Calculated properties

r²SCAN gives tetragonal CuGa2NiRh4 in P4/mmm, no. 123 a modulus of rigidity of 87.5 GPa, a Young's modulus of elasticity of 232 GPa, a Poisson ratio (ν) of 0.32, a density of 10.7 g/cc, a bulk modulus (K) of 219 GPa and a universal anisotropy of 1.1.
r²SCAN gives La4RuCu in C2/c a small-sphere absorption in water over the 400–700 nm range of 17 μm²/μm³ and a small-sphere absorption in water over the 700–1350 nm range of 6.4 μm²/μm³.
r²SCAN gives hexagonal CuMg14Sb in P-6m2, no. 187 a CIE L* of 94, an a* (CIELAB colour) of 0.00, a b* of 0.00 and a chroma (C*ab) of 0.00.
r²SCAN gives NaAgNpS3 in P21/m an electron effective mass along b of 4.3 m_0 and an effective mass of electrons in the [101] direction of 19 m_0.
r²SCAN predicts that hexagonal Al3CoSn2Zr3 in P-62m, no. 189 has a principal EFG component Vzz at the Sn site of -7.73 ×10²¹ V/m² and an EFG asymmetry parameter η at the Sn site of 0.00.
r²SCAN predicts that orthorhombic CaAl2Si2O7(OH)2·H2O in Pna21, no. 33 has a volume per atom of 9 Å³ per atom. In the lab, it shows a volume of 8.84 Å³/atom (110 K, diffraction).
r2SCAN+U gives Cu5Cr2O2(PO4)4 in C2 a density of 4.35 g/cc.
r²SCAN predicts that tetragonal Ag5LaY4 in P4/mmm, no. 123 has a ΔEf of -0.3 eV atom⁻¹.